In$_2$GaSbAs$_2$ [P3m1] was studied in DFT (PBEsol), where its lattice constant a equals 4.309 Å, its lattice parameter c equals 10.63 Å, its calculated density equals 5.546 g/cm³, its mean NN distance equals 2.615 Å and its minimum nearest-neighbour distance equals 2.582 Å.

Pd substituting for Ru (next to 6 Pt and 6 Ru) in Ru2Pt [R32] (1 in 16) was studied in DFT (PBEsol), where its substitution energy E$_{sub}$ equals 0.50 eV.

Within DFT (PBE), a nanosheet of SnPtTeSSe$_2$ is found to have a calculated largest energy gap near the Fermi level of 0.990 eV and a calculated energy gap between occupied and unoccupied states of 0.990 eV.

ordered NiGe$_{0.5}$Si$_{0.5}$ [Pmn2$_1$] was studied in DFT (PBEsol), where its lattice constant a equals 3.372 Å, its b lattice parameter equals 5.251 Å, its lattice parameter c equals 5.634 Å, its calculated density equals 7.262 g/cm³, its mean NN distance equals 2.295 Å and its minimum nearest-neighbour distance equals 2.256 Å.

A (111) surface slab of Fe (thickness ≈ 7 Å, Ni substituted for the outermost Fe) was studied in LDA (VWN), where its net magnetization equals 2.04 μ_B/atom.

Within DFT-LDA, RhO$_2$ [P4$_2$/mnm] (remark: doubtful: it includes the strain energy of another functional's geometry) is found to have a formation energy of -1.11 eV atom⁻¹. In the lab, RhO2 (P42/mnm) shows a formation enthalpy of -244.9 kJ/mol (powder, 298.15 K, solid-state EMF cell).

The (010) surface of double perovskite MgLa$_2$TiO$_6$ (t$_{film}$ = 8.4 Å) was studied in PET-OMAD-S+D3(BJ) (machine-learned potential), where its γ$_{surf}$ equals 1.36 J/m2.

Ru$_\text{Ga}$ (site 2 of 4) in ordered In$_{0.375}$Ga$_{0.5}$Al$_{0.125}$P [Pm] (1 out of 8) was studied in DFT (PBEsol) (remark: doubtful: the moment doesn't fit the electron count, so bands are partly filled on this k-mesh), where its total spin moment per cell equals 0.731 Bohr magnetons and its largest local spin magnetic moment μ$_{spin}$ equals 0.299 Bohr magnetons.

The (111) surface of bcc In (t$_{film}$ = 7.7 Å) was studied in DFT (PBE), where its mean NN distance equals 3.170 Å, its distance between the top and bottom atomic planes of the slab equals 6.338 Å and its minimum nearest-neighbour distance equals 3.169 Å.

Bi$_\text{Hf}$ (site 2 of 2) in Hf$_2$TiNbN$_4$ [P2/m] (1 out of 8) was studied in r2SCAN meta-GGA, where its density of states within about 0.4 eV of the Fermi energy equals 0.361 states/eV per atom.

Fe substituting for Mo (site 2 of 4) in Mo4S3Se2Te3 [P3m1] (1 in 12) was studied in PBE+D3(BJ), where its substitution energy E$_{sub}$ equals 1.71 eV.

Within r2SCAN+rVV10, Br substituting for S (site 1 of 4) in Mo3ReS8 [Pmm2] (3.12% Br) is found to have a density of states within about 0.4 eV of the Fermi energy of 0.287 states/eV per atom.